Simulation summary

[PET-OMAD-S+D3(BJ) (machine-learned potential)] Mg2ZnCl6 (C2/m): frequency of the lowest Γ-point optical mode (negative values denote imaginary frequencies) = 68.06 1/cm
[r²SCAN+SOC] Zr4Hf4C3N5 (Cm, no. 8): DOS near E_F (about ±0.4 eV) = 0.249 states/eV per atom
[DFT-PBE] Si3GeAs4SeO (P1, no. 1): formation energy per atom = -0.31 eV per atom
[MACE-MPA-0 (machine-learned potential)] AgNbSr2O6 (Fm-3m, no. 225): frequency of the lowest Γ-point optical mode (negative values denote imaginary frequencies) = -188.5 1/cm
[DFT-PBEsol] VNbTi2O8 (Cm, no. 8), biaxially strained by -1% in the (001) plane: magnetization M = 0.16 μB per atom
[LAK] Ni4GeSn (P-6m2, no. 187), pressurized to 7.5 GPa: cell volume per atom = 12.6 Å3/atom
[DFT-PBEsol] GaY2ScN4 (Cm, no. 8), pressurized to 7.5 GPa: theoretical minimum direct band gap = 1.233 eV
[Tersoff (force field)] moissanite-6H (SiC), biaxially strained by +1% in the (10-10) plane: cell volume per atom = 10.5 Å3/atom [observed: unstrained SiC (6-layer polytype, P63mc): volume 10.36 Å³/atom (diffraction)]
[DFT-PBE] Ag3ZrB2 (P6/mmm, no. 191): mass density = 8.234 g cm⁻³, average distance from each atom to its closest neighbor = 2.448 angstrom, lattice parameter a = 5.584 angstrom, unit cell dimension c = 3.260 angstrom, ⟨d_NN⟩ (Ag site, 4-fold coordination) = 2.292 angstrom
[DFT (LDA)] wurtzite BiIn: theoretical E_gap = 0.00 eV
[r²SCAN+D3(BJ)-ATM+SOC] SnMgO3 (R3c, no. 161), pressurized to 5 GPa: cell volume per atom = 10.8 Å3/atom
[AM05] KCaZrNbO6 (F-43m): formation energy per atom = -3.01 eV per atom
[DFT-r2SCAN] AgYO2 (P63/mmc): theoretical E_gap = 2.98 eV
[DFT-PBE] InGa3O6 (Cm), -3% biaxial strain in the (010) plane, other dimensions held: direction-averaged in-plane stress σ_ip (positive for tension) = -11.14 GPa
[PBE+D3(BJ)] TeCrO6 (Pm, no. 6): ⟨d_NN⟩ (Te site, 4-fold coordination) = 1.903 angstrom
[DFT-PBEsol] Hf2Ti2VN5 (C2/m), +1% biaxial strain in the (001) plane: theoretical E_gap = 0.00 eV
[PW91] Mg2Na2SiSe (Pmm2, no. 25): DOS near E_F (about ±0.2 eV) = 0.170 states/eV per atom
[GFN1-xTB (tight binding)] TaSi3C4 (P3m1, no. 156) (remark: without LO-TO splitting): maximum zone-center phonon frequency (no LO-TO splitting) = 784 1/cm
[DFT-r2SCAN] TaLiO3 (R-3c, no. 167) (remark: doubtful): average electron effective mass = 0.65 m₀
[DFT-PBE] Nb2O5 (Pmm2), +3% biaxial strain in the (001) plane: average electron effective mass = 0.56 m₀ [observed: unstrained Nb2O5 (phase not stated): electron mass 3 m_e (density-of-states)]
[DFT-PBE] MoW3S4Se4 (Pm, no. 6), -0.75% uniaxial strain parallel to [010] (remark: doubtful): average electron effective mass = 0.61 m₀
[DFT-PBEsol] rutile SnO2, biaxially strained by +2.4% in the (001) plane: lattice parameter a = 4.887 angstrom, unit cell dimension c = 3.167 angstrom, mass density = 6.616 g cm⁻³, average distance from each atom to its closest neighbor = 2.072 angstrom, minimum first-shell coordination distance d_min of O = 2.072 angstrom, first-shell O bond distance (max.) = 2.119 angstrom [observed: unstrained SnO2 (rutile, P42/mnm): a = 4.7, c = 3.2 Å; unstrained SnO2 (tetragonal, P42/mnm): density 6950 kg/m³ (293 K)]
[DFT-PBE] h-ScN (P63/mmc, no. 194): Hill shear modulus = 69.78 GPa, Hill-averaged Young's modulus = 182.9 GPa, Poisson's ratio from the Hill-averaged bulk and shear moduli = 0.310, isotropic aggregate V_P = 8.394 km/s, v_t (polycrystal) = 4.400 km/s
[DFT-PBE] 2H-CuYO2, pressurized to 6 GPa: frequency of the lowest Γ-point optical mode (negative values denote imaginary frequencies) = 28.82 1/cm, mean high-frequency relative permittivity = 4.967